Simulation summary

Q: What does DFT (LDA) give for ZrIr (Pm3̄m, cubic)?
A: The lattice constant a is 3.246 Å.
In the lab, it shows a = 3.318 Å (B2).

Task: estimate the DFT-PBE result for marcasite-type ruthenium diantimonide.
Answer: lattice constant a 6.023 Å and b-axis length 6.748 Å
Experimentally, it has a = 5.951, b = 6.674, c = 3.179 Å (diffraction, on the paper's own axes).

Q: What does SCAN give for Cu₂MnAl Heusler alloy?
A: The lattice constant a is 5.869 Å.
In experiments on it, a = 5.91 Å (Fe3Si type (L2_1)).

Task: estimate the r2SCANh result for bixbyite In2O3 (Ia-3).
Answer: lattice constant a 10.122 Å
In experiments on it, a = 10.117 Å (cubic bixbyite).

Task: estimate the rVV10 result for Na2Ti2As2O (I4/mmm).
Answer: lattice constant a 4.085 Å and lattice parameter c 15.308 Å
When Na2Ti2As2O (I4/mmm) is measured, a = 4.07, c = 15.288 Å (anti-K2NiF4 type).

Task: estimate the r2SCAN0 result for C40 CrSi2 (P6222).
Answer: lattice constant a 4.324 Å and lattice parameter c 6.251 Å
As measured, CrSi2 (P6222) has a = 4.42 Å (γ hP9).

Task: estimate the B3LYP result for YNiAl₂ (Cmcm, orthorhombic).
Answer: lattice constant a 4.025 Å, b-axis length 10.486 Å and lattice parameter c 6.873 Å

Task: estimate the MS2 result for CsCdInTe₃ (C2/c, monoclinic).
Answer: lattice constant a 12.657 Å, b-axis length 12.655 Å, lattice parameter c 24.625 Å and crystallographic angle β 97.42 deg

Q: What does HSE06+D3 give for tin thiohypodiphosphate (Sn₂P₂S₆) (Pc, monoclinic)?
A: The lattice constant a is 6.434 Å, the b-axis length is 7.384 Å, the lattice parameter c is 11.110 Å and the crystallographic angle β is 124.17 deg.
In experiments on it, a = 9.378, b = 7.488, c = 6.513 Å (ferroelectric monoclinic Pn, Pn setting, x-ray diffraction, on the paper's own axes).

Task: estimate the DFT-PBE result for alpha-Sb₅O₇I.
Answer: lattice constant a 7.100 Å, b-axis length 13.308 Å, lattice parameter c 13.901 Å and crystallographic angle β 122.38 deg

Q: What does BLYP give for Nd3Te4 (I-43d)?
A: The lattice constant a is 9.788 Å.
Experimentally, it has a = 9.43 Å (diffraction).

Task: estimate the DFT-PBEsol result for magnesium thiogallate (MgGa₂S₄) (C2/c, monoclinic).
Answer: lattice constant a 12.765 Å, b-axis length 22.573 Å, lattice parameter c 6.375 Å and crystallographic angle β 108.58 deg

Q: What does r2SCAN0 give for montebrasite (LiAl(PO₄)(OH))?
A: The lattice constant a is 5.004 Å, the b-axis length is 5.157 Å, the lattice parameter c is 7.000 Å, the unit-cell parameter α is 106.54 deg, the crystallographic angle β is 109.41 deg and the γ is 97.82 deg.
When it is measured, a = 5.18, b = 7.15, c = 5.04 Å (triclinic montebrasite, structure determination from earlier work, on the paper's own axes).

Q: What does HSE06+D3 give for BaSn₂S₅ (Pccn, orthorhombic)?
A: The lattice constant a is 6.612 Å, the b-axis length is 10.529 Å and the lattice parameter c is 11.134 Å.
Experimentally, it has a = 6.674, b = 10.607, c = 11.394 Å (293 K, diffraction, on the paper's own axes).

Task: estimate the DFT-PBEsol result for 1T-hafnium ditelluride.
Answer: lattice constant a 3.877 Å and lattice parameter c 6.635 Å
When it is measured, a = 3.949, c = 6.651 Å (octahedral, metal-rich sample).

Task: estimate the PBE+D3 result for barium nickel tantalate (Ba₃NiTa₂O₉) (P3̄m1, trigonal).
Answer: lattice constant a 5.757 Å and lattice parameter c 7.086 Å
In experiments on it, a = 5.755, c = 7.075 Å (1:2 ordered hexagonal perovskite).

Q: What does MS2 give for AlB2-type scandium diboride (P6/mmm, hexagonal)?
A: The lattice constant a is 3.127 Å and the lattice parameter c is 3.527 Å.
Experiment gives it a = 3.142, c = 3.508 Å (single crystal, 213 K, single-crystal X-ray diffraction).

Task: estimate the DFT (LDA) result for Zr2Ag (I4/mmm).
Answer: lattice constant a 3.164 Å and lattice parameter c 11.950 Å
Experiment gives it a = 3.253 Å (C11b).

Q: What does r2SCAN0 give for lanthanum zirconate pyrochlore?
A: The lattice constant a is 10.770 Å.
In the lab, it shows a = 10.795 Å (powder XRD at ambient conditions).

Q: What does B3LYP give for Ruddlesden-Popper Ba₃Zr₂S₇ (P4₂/mnm, tetragonal)?
A: The lattice constant a is 7.214 Å and the lattice parameter c is 25.670 Å.
Measurements on Ba3Zr2S7 (P42/mnm) find a = 7.071, c = 25.418 Å (n=2 Ruddlesden-Popper, tetragonal, single crystal, 100 K, single-crystal X-ray diffraction).

Task: estimate the vdW-DF2 result for potassium triborate (KB₃O₅) (P2₁/c, monoclinic).
Answer: lattice constant a 9.410 Å, b-axis length 6.738 Å, lattice parameter c 21.322 Å and crystallographic angle β 94.75 deg

Q: What does DFT-PBE give for CuAu-I-type platinum manganese?
A: The lattice constant a is 2.806 Å and the lattice parameter c is 3.719 Å.
In the lab, it shows a = 2.726, c = 3.712 Å (diffraction).

Q: What does rev-vdW-DF2 give for Pb₂MnO₄ (P4̄2₁c, tetragonal)?
A: The lattice constant a is 12.862 Å and the lattice parameter c is 5.161 Å.
Measurements on Pb2MnO4 (P-421c) find a = 12.773, c = 5.142 Å (diffraction).

Task: estimate the revPBE result for cubic scandium nitride.
Answer: lattice constant a 4.536 Å
Measurements on ScN (Fm-3m) find a = 4.44 Å (diffraction).